Formula & Space group & Case & experimental value & Method & Result \\
\hline
perovskite-type YRh₃B & - & - & volume = 14.44 Å³/atom (diffraction) & DFT-LDA & volume 14.0 Å³/atom \\
VNiP₂S₆ & C2, no. 5 & - & - & r2SCAN+rVV10 & net magnetic moment 0.10 μB/atom \\
KAlRu₂O₆ & Imm2, no. 44 & biaxially strained by +1% in the (001) plane & - & DFT-LDA & energy relative to the unstrained cell 2.038 meV/atom; mean in-plane stress, positive in tension 3.034 GPa \\
monoclinic ZrO₂ & - & biaxially strained by -3% in the (001) plane & unstrained ZrO2 (P21/c): volume = 11.74 Å³/atom (diffraction) & PET-MAD-S 1.6 (machine-learned potential) & volume 11.5 Å³/atom \\
Mg2Sn2As3 & R3m & - & - & r2SCAN meta-GGA & density of states within about 0.2 eV of the Fermi level 0.254 states/eV per atom \\
BaMnAsCl & Cm & +3.6% biaxial strain in the (001) plane & - & rev-vdW-DF2 & net magnetic moment 0.00 μB/atom \\
CaMg₂Sb₂ & P3̄m1, no. 164 & - & - & HSE06@PBE & calculated smallest direct gap 1.986 eV \\
Ir₂Sb & Fm3̄m, no. 225 & - & - & GGA-PBEsol & formation energy 0.19 eV/atom \\